At the DFT (r2SCAN) level, hexagonal ZrNbRh6 (space group P6_3/mmc, hexagonal) shows an E_f of -0.6 eV atom⁻¹.
At the DFT (r2SCAN) level, orthorhombic LiBeB (space group Pnma, orthorhombic) shows a solar absorptance αs (flat surface) of 46 %, a plasmonic quality factor −ε1/ε2 at 250 nm of 0.12, a R at 250 nm of 32 %, a visible light transmittance of a film 10 nm thick of 30 %, a reflectance contrast between polarisations at 250 nm of 6 points and a median-to-maximum ratio of the plasma frequencies along the three principal axes of 0.99.
According to DFT (r2SCAN), monoclinic BeTh(BO3)2 (space group C2/c, monoclinic) has an E_f of -3.2 eV atom⁻¹.
At the r2SCAN+rVV10 level, trigonal Cd3PI3 (space group P-3m1, trigonal) shows an E_f of -0.5 eV atom⁻¹.
At the DFT (r2SCAN) level, trigonal LiSrAuSnP (space group P3m1, trigonal) shows a density of 5.97 g/cc, a decomposition energy ΔEd (compound minus competing phases) of 235 meV/atom, a cohesive energy (E_coh) of 3.26 eV atom⁻¹ and a total density of states (TDOS) at EF of 0.52 per eV per atom.
At the DFT (r2SCAN) level, monoclinic Ti2O3(C2O4) (space group P2/m, monoclinic) shows an ε_inf of 3.85.
At the DFT (r2SCAN) level, cubic TbMgNi2 (space group Fm-3m, cubic) (remark: 4f moments left out; the magnetic order is undecided) shows a magnetization M of 0.0 μB per atom.
At the PBEsol, on the structure from optB86b-vdW level, Ba(IO3)2 (space group Cm) shows a PBEsol high-frequency dielectric constant of 3.78.
At the r2SCAN+rVV10 level, cubic LiSbS2 (space group Fd-3m, cubic) shows a calculated E_gap of 1.6 eV.
According to optB86b-vdW, monoclinic Ba2AlSi3 (space group Cm, monoclinic) has an average volume per atom of 26 A^3/atom.
At the GW (G0W0@HSE06) level, tetragonal ordered ZnSn0.5Ge0.5As2 (space group I-4, tetragonal) (start: HSE06) shows a calculated E_gap of 1.0 eV.
According to DFT (r2SCAN), cubic Na3Al3(BO3)4 (space group I-43d, cubic) has a density of 2.36 g/cc, a decomposition energy ΔEd (compound minus competing phases) of 63 meV/atom and a cohesive energy (E_coh) of 6.03 eV atom⁻¹.
According to DFT (r2SCAN), monoclinic Cu2ZnGa2Te5 (space group C2, monoclinic) has a density of 5.84 g/cc, a decomposition energy ΔEd (compound minus competing phases) of 12 meV/atom and a cohesive energy (E_coh) of 3.01 eV atom⁻¹.
According to r2SCAN+rVV10, triclinic Y6PdBr10 (space group P-1, triclinic) has an average volume per atom of 31 A^3/atom.
According to r2SCAN+D4, monoclinic BiSeCl (space group C2/m, monoclinic) has a frequency of the softest optical mode at the Brillouin-zone center of 32 cm⁻¹ and a highest Γ-point phonon frequency including LO–TO splitting of 204 cm⁻¹.
At the r2SCAN+D4 level, AgI-IV shows an area-normalized exfoliation energy of 12.6 meV Å⁻².
At the DFT (r2SCAN) level, trigonal ZrW2O8 (space group P-3m1, trigonal) shows a highest Γ-point phonon frequency without LO–TO splitting of 1047 cm⁻¹, a wavenumber of the most intense Raman band in the 700–1400 cm⁻¹ region of 784 cm⁻¹, a scattering efficiency S of the strongest band at Raman shifts from 700 to 1400 cm⁻¹ of 425.1 10⁻⁹ per cm and steradian, a Raman efficiency summed over all non-longitudinal modes between 700 and 1400 cm⁻¹ of 617.6 10⁻⁹ per cm and steradian and an area of the dominant Raman band in the 700–1400 cm⁻¹ window normalised to the whole-spectrum area of 49 %. Experiment gives ZrW2O8 (P213) a highest zone-centre phonon of 1030 cm⁻¹ (powder, 298 K, Raman).
At the DFT (r2SCAN) level, orthorhombic LiCa2AgAs2 (space group Pmc2_1, orthorhombic) shows a magnetization M of 0.0 μB per atom.
At the DFT (r2SCAN) level, BaBeCl4 (space group I41/a) shows an E_f of -2.3 eV atom⁻¹.
According to DFT-PBE, tetragonal KAg2NbS4 (space group I-42m, tetragonal) has an E_f of -0.7 eV atom⁻¹.
According to hybrid DFT (HSE06), K2PtI6 (space group Fm-3m) has a calculated direct band gap of 1.12 eV. Experimentally, K2PtI6 (P4/mnc) has a band gap of 1.36 eV (powder).
At the r2SCAN+rVV10 level, rock-salt HgTe (space group Fm-3m, cubic) shows a minimum plasma energy over polarizations of 6.38 eV, a solar absorptance αs (flat surface) of 38 % and a plasmonic quality factor −ε1/ε2 at 800 nm of 0.00.
According to r2SCAN+rVV10, triclinic LiICl4 (space group P-1, triclinic) has an average volume per atom of 25 A^3/atom.
At the DFT-PBEsol level, OsBeGe (space group I4mm) shows a mean linear thermal expansion coefficient at 300 K (full QHA, PBEsol) of 7.9 10⁻⁶/K and a fraction of the positive thermal expansion canceled by negative-Grüneisen modes at 300 K (PBEsol) of 0.0 %.
At the G0W0@r2SCAN level, orthorhombic Cs2SiP2 (space group Ibam, orthorhombic) (start: r²SCAN) shows a lowest direct Eg^QP (G0W0 from r2SCAN) of 2.91 eV and an energy of the minimum direct gap above Eg in r²SCAN-based G₀W₀ of 0.34 eV.
According to DFT (r2SCAN), orthorhombic NaInSnO4 (space group Pnma, orthorhombic) has an average volume per atom of 12 A^3/atom.
At the hybrid DFT (HSE06) level, orthorhombic Hg2AsCl (space group Pmma, orthorhombic) shows a calculated E_gap of 1.0 eV.
At the r2SCAN, of the electrons alone, at long wavelengths level, triclinic Zr(SCN)2S (space group P-1, triclinic) shows a real part of the refractive index of 2.157 and a linear birefringence of 0.473.
According to r2SCAN+D4, rhombohedral Ge2TeI2 (space group R-3m, rhombohedral) has an average volume per atom of 32 A^3/atom.
According to r2SCAN, from the optical spectrum, rhombohedral Ta5AlC4 (space group R-3m, rhombohedral) has a free-carrier plasma energy of 3.25 eV.
According to r2SCAN+rVV10, Sr3BiBr3 (space group Pm-3m) has an average volume per atom of 38 A^3/atom.
According to DFT-PBE, Sc4RuCu (space group I422) has a calculated E_gap of 0.0 eV.